First-principles data

## beta-Si3N4, (0001) surface, 7.3 Å slab
PBE0@PBE results
calculated smallest valence-to-conduction band gap at the same k-point: 4.088 eV
observed: bulk Si3N4 (c (cubic), Fd-3m): band gap 4.8 eV

## NaH in Fm-3m, #225, (110) surface, 3.4 Å slab
PBE0@PBE results
calculated smallest valence-to-conduction band gap at the same k-point: 4.881 eV

## TlAlBr4 in C2/m, sheet, 2 layers
PBE0@PBE results
calculated smallest valence-to-conduction band gap at the same k-point: 4.828 eV

## YLuO3 in P3m1, #156, (11-20) surface, 3.6 Å slab
HSE06@PBE results
calculated smallest valence-to-conduction band gap at the same k-point: 4.533 eV

## beta-Ge3N4 in P63/m, #176, (0001) surface, 6.2 Å slab
HSE06@PBE results
calculated smallest valence-to-conduction band gap at the same k-point: 2.305 eV

## ZnS, (10-10)-oriented film, ~10 Å thick, outermost S replaced by Te
PBEsol+U results
calculated smallest valence-to-conduction band gap at the same k-point: 1.018 eV

## RbCuTe in P4/nmm
HSEsol results
calculated smallest valence-to-conduction band gap at the same k-point: 1.453 eV

## trigonal Mg3Bi2, (11-20) surface, 9.4 Å slab
PBE results
remark: doubtful: the gap is so narrow that the bands may be crossed or inverted
calculated smallest valence-to-conduction band gap at the same k-point: 0.084 eV

## zinc-blende BP in F-43m, (110) surface, 6.4 Å film
r²SCAN+rVV10 results
calculated smallest valence-to-conduction band gap at the same k-point: 1.787 eV
observed: BP (F-43m): smallest direct gap 4.25 eV (film, photo- and electroreflectance)

## PtS in P42/mmc, (101) surface, 12.1 Å film
HSE06 results
calculated smallest valence-to-conduction band gap at the same k-point: 1.657 eV
observed: bulk PtS (P42/mmc): optical gap 0.8 eV (300 K, direct)

## AgHf2N3 in R-3m, #166, (11-20) surface, 9.8 Å slab
PBEsol results
calculated smallest valence-to-conduction band gap at the same k-point: 1.706 eV

## Ga2TeSe in P3m1, #156, 2D slab, 3 monolayers
PBE+D3(BJ) results
calculated smallest valence-to-conduction band gap at the same k-point: 0.835 eV
observed: GaTe0.5Se0.5 (alloy, monoclinic, C2/m): band gap 1.8 eV (nanostructure, photoluminescence)